Computed values

compound & symmetry & case & expt. & method & remark & result \\
\hline
Hf2Ti3N5 & Immm & - & - & r2SCAN & - & lattice constant a 3.090 Å; lattice constant b 4.372 Å; lattice constant c 15.41 Å; density 9.103 g/cm³; mean distance to the nearest neighbour 2.151 Å; shortest distance from Hf to its first shell of neighbours 2.178 Å \\
ordered Mo₀.₇₅W₀.₂₅S₂ & Imm2, No. 44 & - & - & PBE+D3(BJ) & - & lattice constant a 3.150 Å; lattice constant b 24.16 Å; lattice constant c 5.456 Å; density 5.823 g/cm³; mean distance to the nearest neighbour 2.400 Å; shortest distance from S to its first shell of neighbours 2.399 Å \\
V₄CP₂ & P6̄2m, No. 189 & -1.5% strain applied along the [112̄0] axis & unstrained V4CP2 (P-62m): a = 9.567, c = 3.166 Å (X-ray diffraction) & PBE & - & lattice constant a 9.529 Å; lattice constant c 3.173 Å; density 5.597 g/cm³; mean distance to the nearest neighbour 2.126 Å; shortest distance from C to its first shell of neighbours 1.999 Å; longest distance from C to its first shell of neighbours 2.097 Å \\
zinc germanium nitride & R3m, No. 160 & - & - & PBEsol & - & lattice constant a 3.183 Å; lattice constant c 15.76 Å; density 5.982 g/cm³; mean distance to the nearest neighbour 1.873 Å; longest distance from N to its first shell of neighbours 2.080 Å \\
Cd2InSbO2 & I4/mmm & at 2.5 GPa & - & PBEsol & - & lattice constant a 4.316 Å; lattice constant c 11.55 Å; density 7.615 g/cm³; mean distance to the nearest neighbour 2.357 Å; shortest distance from Cd to its first shell of neighbours 2.270 Å; longest distance from Cd to its first shell of neighbours 2.270 Å \\
alumina & R3m, No. 160 & -0.75% strain applied along the [112̄0] axis & unstrained Al2O3 (hexagonal, R-3c): density = 4 g/cm³ & PBE & - & lattice constant a 3.039 Å; lattice constant c 17.52 Å; density 3.648 g/cm³; mean distance to the nearest neighbour 1.879 Å; shortest distance from O to its first shell of neighbours 1.749 Å; longest distance from O to its first shell of neighbours 2.019 Å \\
CuAl₄ & I4/mmm, No. 139 & - & - & PBEsol & - & lattice constant a 2.822 Å; lattice constant c 18.78 Å; density 3.809 g/cm³; mean distance to the nearest neighbour 2.684 Å \\
RbNb₂O₅ & Cmmm, No. 65 & - & - & r2SCAN & - & lattice constant a 4.145 Å; lattice constant b 12.52 Å; lattice constant c 3.933 Å; density 5.716 g/cm³; mean distance to the nearest neighbour 2.109 Å; shortest distance from Nb to its first shell of neighbours 1.966 Å \\
B2 TiCo & - & -0.75% strain applied along the [111] axis & unstrained TiCo (Pm-3m): a = 2.986 Å (powder, X-ray diffraction) & PBE & doubtful & lattice constant a 2.968 Å; density 6.782 g/cm³; mean distance to the nearest neighbour 2.553 Å; shortest distance from Ti to its first shell of neighbours 2.553 Å; longest distance from Ti to its first shell of neighbours 2.576 Å; mean transverse strain 0.249 % \\
SrSc2HfO6 & Imm2 & - & - & PBEsol & - & lattice constant a 5.753 Å; lattice constant b 7.933 Å; lattice constant c 5.477 Å; density 6.006 g/cm³; mean distance to the nearest neighbour 2.062 Å; shortest distance from Hf to its first shell of neighbours 2.012 Å \\
PtNiCu₂ & C2/m, No. 12 & at 1.5 GPa & - & PBE & - & lattice constant a 8.647 Å; lattice constant b 2.668 Å; lattice constant c 4.453 Å; density 12.56 g/cm³; mean distance to the nearest neighbour 2.554 Å; shortest distance from Ni to its first shell of neighbours 2.560 Å \\
ordered Cd₃P₁.₅As₀.₅ & R3̄m, No. 166 & - & - & PBEsol & - & lattice constant a 8.824 Å; lattice constant c 10.49 Å; density 5.932 g/cm³; mean distance to the nearest neighbour 2.655 Å \\